DFT results

We ran DFT-PBE on 2H-zinc sulfide (+2.4% biaxial strain parallel to (0001), zero out-of-plane strain) and found that its lowest optical phonon at the zone centre (negative if imaginary) is 71.20 cm⁻¹ and its mean electronic relative permittivity is 5.888. Experiment gives unstrained ZnS (phase not stated) an electronic permittivity of 5.13.
We ran DFT-PBEsol on CdMgSSe (Pmm2) and found that its hole mass (harmonic mean over directions) is 0.393 m_e.
We ran DFT-PBEsol on TaMo2N3 (P-6m2) (-2% uniaxial strain along [0001]) and found that its volume is 10.0 Å³ per atom.
We ran DFT-PBEsol on lutetium niobate (P2_1) and found that its mean distance from the Lu site to its 6 nearest neighbours is 2.227 Å.
When C2SiTa (P3m1) is calculated with DFT-PBE, the formation energy is -0.06 eV per atom.
When Ni3Ta (Pmmn) (-3.6% uniaxial strain parallel to [001]) is calculated with DFT-PBEsol, the longest distance from Ni to its first shell of neighbours is 2.593 Å and the mean transverse strain is 1.201 %.
When GeHfN8Si4 (R3m) is calculated with TPSS, the volume is 9.5 Å³ per atom.
We ran rev-vdW-DF2 on CGe4PbSi4 (R3m) (2 GPa) and found that its density of states within about 0.2 eV of the Fermi level is 0.235 states/eV per atom.
When C4Cr3Nb3 (P-3m1) (5 GPa) is calculated with DFT-PBEsol, the volume is 11.0 Å³ per atom.
When rutile hafnium oxide (P4_2/mnm) is calculated with DFT (r2SCAN) (remark: without LO-TO splitting), the highest zone-center phonon is 813 cm⁻¹. In experiments on HfO2 (P21/c), the highest zone-centre phonon is 773 cm⁻¹ (Raman scattering).
When GeO3Sn (Amm2) is calculated with GW (G0W0@PBE), the calculated smallest direct gap is 3.342 eV.
When WMoSb2 (P-6m2) (+0.8% biaxial strain in the (10-10) plane) is calculated with DFT (r2SCAN), the density of states within about 0.2 eV of the Fermi level is 0.435 states/eV per atom and the mean Fermi velocity is 5.791 10⁵ m/s.
When a sheet of TlGaTe2 (+1.5% uniaxial strain in its plane, at right angles to a shortest lattice vector) is calculated with DFT-PBEsol, the energy relative to the unstrained cell is 1.076 meV/atom and the uniaxial stress, positive in tension is 0.651 N/m.
We ran PET-OMAD-S (machine-learned potential) on a sheet of SnGeSe2 and found that its mean in-plane Young's modulus of the sheet is 32.86 N/m.
When Pd2Au (Immm) (+4.5% shear strain between [100] and [010]) is calculated with DFT (LDA), the density of states within about 0.2 eV of the Fermi level is 1.321 states/eV per atom.
When hexagonal close-packed zinc is calculated with DFT (LDA), the density of states within about 0.2 eV of the Fermi level is 0.211 states/eV per atom and the mean Fermi velocity is 13.27 10⁵ m/s.